Computed values

Nb2MoIr (space group Fm-3m) by PBEsol => single-crystal elastic constant C44 101.9 GPa, Voigt-Reuss-Hill Poisson ratio ν$_{VRH}$ 0.329, longitudinal wave velocity of the polycrystalline aggregate 5.641 km/s, transverse acoustic velocity v$_T$ in polycrystalline form 2.845 km/s, θ$_D$ from elastic constants 377.0 K
Ir$_2$Ga$_2$Ge (space group P$\bar{3}$m1, #164) by MACE-MPA-0 (machine-learned potential) (remark: doubtful: it relaxed to a cell whose proportions differ from the given one's by over 8%) => compression modulus 172 GPa
BeO$_2$ (space group Pa$\bar{3}$, #205) by MACE-MPA-0 (machine-learned potential) => longitudinal wave velocity of the polycrystalline aggregate 9.070 km/s, transverse acoustic velocity v$_T$ in polycrystalline form 4.081 km/s, θ$_D$ from elastic constants 709.0 K
Pt$_3$Ni$_4$Cu (space group I4/mmm, #139), external pressure of 5 GPa by PBEsol => net magnetic moment μ 0.37 Bohr magnetons per atom
Pt3PdSe8 (space group R-3m), on the lattice of Pt3PdS8 by r2SCAN+D3(BJ) => density of states within about 0.4 eV of the Fermi energy 0.254 states/eV per atom
V$_4$C$_2$SnGe (space group P$\bar{6}$m2, #187) by r2SCAN => compression modulus 173 GPa
NbCu$_2$CoAl$_2$ (space group Pmma, #51) by PBEsol => density of states within about 0.4 eV of the Fermi energy 0.557 states/eV per atom
cubic BaTiO$_3$ (space group Pm$\bar{3}$m, #221) by PBEsol => computed min. direct gap 1.888 eV [expt.: band gap = 3.41 eV (thermal gap from high-temperature equilibrium conductivity (above 600 C), conductivity minimum vs PO2)]
IrNiSi (space group P4/nmm, #129), external pressure of 3 GPa by PET-OMat-S (machine-learned potential) => volume 12.4 A^3/atom
CBrN (space group Pmmn, #59) by rVV10 => formation energy per atom 0.30 eV/atom [expt.: formation enthalpy = 33.58 kcal/mol, or 0.4854 eV/atom (298 K)]
CaLa$_2$SiO$_6$ (space group R$\bar{3}$, #148) by HSE06 => compression modulus 154 GPa
TlSbF4 (space group C2) by SevenNet-0 (machine-learned potential) (remark: doubtful: it relaxed to a cell whose proportions differ from the given one's by over 8%) => lowest q = 0 optical phonon frequency ν$_{opt}$ (minus sign if imaginary) 29.81 cm⁻¹
Ge9Sn (space group I-4), -1.6% biaxial strain in the (001) plane by PBEsol+SOC => computed energy band gap 0.00 eV [expt.: Ge0.9Sn0.1 (alloy, Fd-3m): smallest direct gap = 0.53 eV (film, 59 nm, 82 K, photovoltage spectroscopy)]
In$_3$AlP$_3$As (space group P3m1, #156) by M05-2X => computed min. direct gap 3.431 eV
Ta$_4$AlGa (space group Cmmm, #65) by PBEsol => volume 16.9 A^3/atom
MnCu$_4$Hg$_5$ (space group P4/mmm, #123), ε$_{biax}$ = -2.4% in the (001) plane by PBEsol => density of states within about 0.2 eV of the Fermi energy 0.399 states/eV per atom, spin polarization near the Fermi level -24.30 %, maximum atom-resolved spin moment 3.598 Bohr magnetons, mean biaxial stress (tension positive) -1.509 GPa